DFT results

We ran SevenNet-0 (machine-learned potential) on Sc2Ge2O5 (#164) (remark: doubtful: it includes the strain energy of another functional's geometry) and found that its formation energy per atom is -2.11 eV atom⁻¹. When iron selenide (FeSe) (#129) (-1% biaxial strain in the (001) plane) is calculated with rev-vdW-DF2 (remark: doubtful), the cell volume per atom is 18.0 Å³/atom. Experimentally, unstrained FeSe (P4/nmm) has a volume of 19.66 Å³/atom (295 K, diffraction). We ran GW (G₀W₀@LDA) on ReO3-type tungsten trioxide (+1% biaxial strain in the (110) plane) and found that its computed VBM–CBM gap is 1.15 eV. Experiment gives unstrained WO3 (phase not stated) a band gap of 2.8 eV (orthorhombic). We ran EAM (force field) on the Mo-Co-Ni-Cu compound MoCoNiCu (#119) (+0.75% shear strain between [110] and [001]) and found that its strain energy is 0.158 meV/atom and its shearing stress is 0.547 GPa. We ran DFT (PBE) on Cr3Si-type CoV3 (on the lattice of V3Rh) and found that its max. atomic spin moment m_s is 0.001 μB. When ordered Si0.5Ge2.5N4 (#6) is calculated with GLLB-SC (remark: doubtful), the hole effective mass (harmonic mean over directions) is 5.501 m_e. When GaB3N3P (Pmm2) is calculated with rev-vdW-DF2, the maximum first-shell bond length around phosphorus is 1.880 Å. We ran PET-OMAD-S+D3(BJ) (machine-learned potential) on the strontium bismuth tantalum oxide Sr2BiTaO6 (#148) (+1% biaxial strain in the (0001) plane) and found that its cell volume per atom is 14.5 Å³/atom. We ran PBE+U on the cesium potassium manganese fluoride Cs2KMn3F9 (#160) and found that its cell volume per atom is 18.4 Å³/atom. We ran MACE-MPA-0+D3(BJ) (machine-learned potential) on LiGaO2 (I41/amd) and found that its cell volume per atom is 8.7 Å³/atom. As measured, LiGaO2 (Pna21) has a volume of 10.75 Å³/atom (diffraction). We ran DFT (PBE) on zeta-dimanganese nitride (#60) (-1.2% uniaxial strain along [001]) and found that its cell volume per atom is 9.7 Å³/atom. When the lead tantalum oxide Pb4Ta2O9 (#164) is calculated with DFT (PBE), the cell volume per atom is 16.3 Å³/atom.